Computed values

Task: estimate the DFT (r2SCAN) result for ZnCr₃ [Cmmm].
Answer: volume per atom 12 Å³/atom

Q: What does SevenNet-0 (machine-learned potential) give for SnCdAu₂S₄ [I-42m] (remark: doubtful: it relaxed to a cell whose proportions differ from the given one's by over 8%)?
A: The enthalpy of formation is -0.2 eV/atom.

Task: estimate the PET-OMat-S+D3(BJ) (machine-learned potential) result for Pb₂CaO₅ [C2/c].
Answer: volume per atom 16 Å³/atom

Task: estimate the hybrid DFT (HSE06) result for Al₄Cu₂Ag [Cmmm].
Answer: DOS near EF (about ±0.2 eV) 0.236 states/eV per atom

Task: estimate the DFT (r2SCAN) result for CoSeS [Pmn21] (spins alternating (110) planes).
Answer: calculated bandgap energy 0.0 eV

Q: What does MS1 give for AlLaSe₃ [R-3c]?
A: The enthalpy of formation is -1.4 eV/atom.

Q: What does DFT-PBEsol give for AuZnNi₈Lu₂ [P-4m2]?
A: The enthalpy of formation is -0.4 eV/atom.

Task: estimate the MS2 result for TiSnO₃ [Amm2].
Answer: harmonic mean of the directional hole effective masses 0.433 m₀

Q: What does MACE-MPA-0 (machine-learned potential) give for In₅CuYb [P4/mmm]?
A: The volume per atom is 24 Å³/atom.

Q: What does DFT (r2SCAN) give for AlPt₂ [Pmma] (-1% isotropic strain within the (100) plane)?
A: The lattice constant a is 16.53 Å, the b-axis length is 3.885 Å, the lattice constant c is 5.408 Å, the ρ is 15.96 g/cm³, the ⟨dNN⟩ is 2.594 Å and the d_min(Al–first shell) is 2.505 Å.
In the lab, AlPt2 (Pmma) shows a = 16.297, b = 3.921, c = 5.439 Å (on the paper's own axes).

Task: estimate the hybrid DFT (HSE06) result for NaCaTlGe [F-43m] (remark: doubtful: the gap is so narrow that the bands may be crossed or inverted).
Answer: calculated bandgap energy 0.1 eV

Q: What does MACE-MPA-0 (machine-learned potential) give for Co₂PtTiSi₄ [Pm]?
A: The lowest zone-center optical phonon frequency (negative if imaginary) is 95.14 1/cm.

Task: estimate the hybrid DFT (HSE06) result for Ta2V2CrRh [Cm].
Answer: calculated bandgap energy 0.0 eV

Q: What does DFT-PBEsol give for Ga₂Al₂BaO₇ [P6₃/m] (at a pressure of 1.5 GPa)?
A: The CBM effective mass is 0.36 m₀.

Task: estimate the DFT (r2SCAN) result for Ga₂CaTe₄ [P-42m].
Answer: median optical transition energy 4.582 eV

Task: estimate the DFT-PBEsol result for NpO₂ [Fm-3m].
Answer: lattice constant a 5.321 Å, ρ 11.86 g/cm³ and ⟨dNN⟩ 2.304 Å
In the lab, it shows a = 5.436 Å (fluorite) and a density of 11.11 g/cm³ (cubic).

Task: estimate the PBEsol+SOC result for Co2AuSn [P4/mmm] (+2% biaxial strain in the (100) plane, other dimensions held).
Answer: DOS near EF (about ±0.2 eV) 0.891 states/eV per atom, maximum spin magnetic moment on a single atom 0.683 μ_B and maximum on-site orbital magnetic moment (absolute value) 0.033 μ_B

Task: estimate the hybrid DFT (HSE06) result for ZnHg₂Mg₂Te₅ [I-4m2] (-1% isotropic strain within the (001) plane).
Answer: calculated bandgap energy 1.3 eV

Task: estimate the DFT-PBEsol result for CuCo₂Ta₃ [P4/mmm].
Answer: lowest zone-center optical phonon frequency (negative if imaginary) 75.79 1/cm

Task: estimate the optB86b-vdW result for CoCa₃C₄ [C2/m] (remark: doubtful: it includes the strain energy of another functional's geometry).
Answer: enthalpy of formation -0.2 eV/atom

Q: What does optPBE-vdW give for CuCo₂NbTi [Cmmm]?
A: The calculated bandgap energy is 0.0 eV.

Q: What does SOGGA11 give for Mo₆US₈ [R-3] (+2% isotropic strain within the (10-10) plane)?
A: The DOS near EF (about ±0.4 eV) is 0.493 states/eV per atom, the spin polarization around the Fermi energy is 71.28 % and the maximum spin magnetic moment on a single atom is 2.144 μ_B.

Q: What does DFT (r2SCAN) give for InAuCoSb [P2/m] (Pm chemical order, 67% hetero-pairs)?
A: The volume per atom is 20 Å³/atom.

Q: What does PBEsol+SOC give for Sc2TeS [R-3m]?
A: The DOS near EF (about ±0.2 eV) is 0.461 states/eV per atom.

Q: What does DFT (r2SCAN) give for Ni₂TiHfSi₂ [Amm2] (+3% isotropic strain within the (001) plane)?
A: The volume per atom is 15 Å³/atom.

Task: estimate the hybrid DFT (HSE06) result for Ag₄SbBi [F-43m] (remark: without LO-TO splitting).
Answer: ω_max(Γ) 204 1/cm

Task: estimate the DFT (LDA) result for PbCsBr₃ [I4/mcm].
Answer: enthalpy of formation -1.6 eV/atom

Task: estimate the revTPSS result for PtSn₂S₆ [P-3m1].
Answer: CBM effective mass 0.45 m₀

Task: estimate the DFT-PBEsol result for CoPt3Ni12 [P4/mmm].
Answer: enthalpy of formation 0.0 eV/atom

Task: estimate the SevenNet-l3i5 (machine-learned potential) result for Cu₉Se₈ [Fm-3m] (remark: without LO-TO splitting).
Answer: ω_max(Γ) 215 1/cm

Q: What does DFT-PBEsol give for GaIn₅P₃Sb₃ [Pmm2] (at the lattice parameters of In₅GaAs₃Sb₃) (remark: doubtful)?
A: The optical extinction coefficient at a wavelength of 589 nm is 1.475.

Q: What does DFT (r2SCAN) give for Pd₃V₄Ti₂ [Fmm2]?
A: The lattice constant a is 4.358 Å, the b-axis length is 13.06 Å, the lattice constant c is 9.219 Å, the ρ is 7.830 g/cm³, the ⟨dNN⟩ is 2.573 Å and the d_min(V–first shell) is 2.503 Å.